Computed values

DFT-PBEsol predicts that Zr2N [I41/amd] (+4.5% biaxial strain in the (001) plane) has a lowest optical phonon frequency at Γ (imaginary shown as negative) of 164.2 cm⁻¹.

In experiments on Ga3AlN4 (alloy, P63mc), the band gap is 3.95 eV (film, 106 nm, 300 K, spectroscopic ellipsometry). hybrid DFT (HSE06) gives Ga3AlN4 [Pmm2] a calculated energy gap of 3.54 eV.

DFT (r2SCAN) gives At4AuIn [I-4, #82] (cell parameters taken from AgInAt4) an average nearest-neighbor distance ⟨dNN⟩ of 2.863 angstrom and a ⟨dNN⟩ (Au site, 4-fold coordination) of 2.887 angstrom.

hybrid DFT (HSE06) predicts that Cl3I3In2Pb [P1, #1] (remark: doubtful: it includes the strain energy of another functional's geometry) has a mixing energy relative to In2PbI6 and In2PbCl6 in the R3 structure of 24.46 meV/atom.